Simulation summary

Ga4TeSe2S (R3m), -0.75% uniaxial strain along [11-20] by PET-MAD-S 1.6+D3(BJ) (machine-learned potential) => volume per atom 24.8 A^3/atom
InGa3Se3S (P3m1, #156), -1% biaxial strain parallel to (0001) by r2SCAN+rVV10 => volume per atom 24.6 A^3/atom
Cs2InTlH6 (Fm-3m, #225) by MACE-MPA-0 (machine-learned potential) => volume per atom 19.8 A^3/atom
Ag3In4 (I4/mmm, #139), +1.5% strain applied along the [001] axis by MACE-MPA-0 (machine-learned potential) => volume per atom 22.9 A^3/atom
3R-moly disulfide by GFN1-xTB (tight binding) (remark: doubtful: it relaxed to a cell whose proportions differ from the given one's by over 8%) => volume per atom 17.8 A^3/atom; vs lab value: volume = 17.73 Å³/atom (diffraction)
2H-aluminium nitride, +1.6% biaxial strain parallel to (11-20) by DFT (PBEsol) => volume per atom 10.7 A^3/atom; vs lab value: unstrained AlN (P63mc): volume = 10.43 Å³/atom (diffraction)
Pb2Ti2P3Cl3 (P-6m2), at 0.5 GPa by DFT (PBE) => volume per atom 21.1 A^3/atom
cubic titanium disulphide (Fd-3m, #227) by PBE+D3(BJ) => volume per atom 18.5 A^3/atom; vs lab value: TiS2 (C2/m): volume = 39.12 Å³/atom (diffraction)
manganese monotelluride (P6_3/mmc, #194), at a pressure of 4 GPa by DFT-LDA => volume per atom 20.0 A^3/atom; vs lab value: MnTe (P63/mmc) at ambient pressure: volume = 25.08 Å³/atom (diffraction)
YCd3 (Fm-3m, #225), at a pressure of 4 GPa by r2SCAN+rVV10 => volume per atom 21.2 A^3/atom; vs lab value: YCd3 (Fm-3m) at ambient pressure: volume = 25.45 Å³/atom (diffraction)
PbSi5C6 (P31m) by RPBE => volume per atom 11.8 A^3/atom
Si4C3Ge (Amm2, #38), +2.4% strain applied along the [010] axis by SevenNet-0 (machine-learned potential) => volume per atom 12.8 A^3/atom
1T-tungsten(IV) sulfide (P-3m1, #164) by DFT-LDA => volume per atom 16.7 A^3/atom; vs lab value: WS2 (R3m): volume = 17.74 Å³/atom (diffraction)
CSi7 (Amm2, #38), -1% strain applied along the [010] axis by Tersoff (force field) => volume per atom 17.1 A^3/atom
CrFe4B2Si (I4/mcm), at 10 GPa by DFT (PBEsol) => volume per atom 9.2 A^3/atom
CdZnTe2 (P-3m1, #164) by r2SCAN+rVV10 => volume per atom 30.9 A^3/atom
InBAs2 (P3m1, #156) by PET-OMat-S (machine-learned potential) => volume per atom 21.0 A^3/atom
MoSi (Cmmm, #65) by revPBE => volume per atom 14.6 A^3/atom
CdNiO2 (Pmmm, #47) by LAK => volume per atom 11.8 A^3/atom
Ti4PdPt3Sn4 (P-43m) by DFT-LDA => volume per atom 19.0 A^3/atom
TiPtS4 (P2/m, #10), at a pressure of 6 GPa by DFT (PBEsol) => volume per atom 16.4 A^3/atom
CrMnSe2 (P4/mmm, #123) by DFT-LDA => volume per atom 16.8 A^3/atom
Cd4HfSnO8 (P2/m, #10), at a pressure of 5 GPa by SevenNet-l3i5 (machine-learned potential) => volume per atom 12.9 A^3/atom
fcc metallic silver by DFT (PBEsol) => volume per atom 16.7 A^3/atom; vs lab value: volume = 17.05 Å³/atom (293 K, diffraction)
In5GaAl2N8 (Cm, #8), -1.2% biaxial strain parallel to (001) by CHGNet 0.3.0 (machine-learned potential) => volume per atom 13.8 A^3/atom
LiCo3O6 (C2/m, #12), -2% biaxial strain parallel to (001) by vdW-DF-C09 => volume per atom 9.4 A^3/atom
1T-stannic selenide by PBE+D3(BJ) => volume per atom 25.6 A^3/atom; vs lab value: volume = 25.64 Å³/atom (diffraction)
K2NiF4-type barium orthoplumbate by DFT (PBEsol) => volume per atom 17.6 A^3/atom; vs lab value: volume = 17.44 Å³/atom (diffraction)
Ga2AlP3 (I-4m2, #119), -1.5% biaxial strain parallel to (001) by MACE-MPA-0 (machine-learned potential) => volume per atom 20.5 A^3/atom
LaRu4P12 (Im-3), -2.4% biaxial strain in the (111) plane by PET-OMAD-S (machine-learned potential) => volume per atom 14.8 A^3/atom
elpasolite Rb2KGaF6 by MACE-MPA-0+D3(BJ) (machine-learned potential) => volume per atom 17.4 A^3/atom
Ag5LiF6 (P-3m1, #164), -3% biaxial strain parallel to (0001) by PET-MAD-S 1.6 (machine-learned potential) => volume per atom 12.7 A^3/atom